B19 VPt (Pmma)
functional: MACE-MPA-0 (machine-learned potential)
atomic volume: 14.3 Å^3/atom
experiment: VPt (P4/mmm): volume = 14.08 Å³/atom (diffraction)